* KMo14Se4 (P4/mmm): r2SCAN meta-GGA volume 18 Å³/atom
* CsZr18Si18Te18 (I4/mmm): r2SCAN+rVV10 volume 27 Å³/atom
* Bi8W7Se12S14 (P3): r2SCAN+rVV10 volume 25 Å³/atom
* Cu2O (C2/m): r2SCAN+U volume 13 Å³/atom; vs measured: Cu2O (Pn-3m): volume = 12.97 Å³/atom (diffraction)
* CdInF3 (P4/nmm): r2SCAN+rVV10 volume 15 Å³/atom
* BeCrV2B2O12 (C2): r2SCAN+rVV10 volume 13 Å³/atom
* IrB2 (Pmmn): r2SCAN meta-GGA volume 10 Å³/atom
* KGaSi2Te6 (I4/mcm): DFT (PBEsol) volume 35 Å³/atom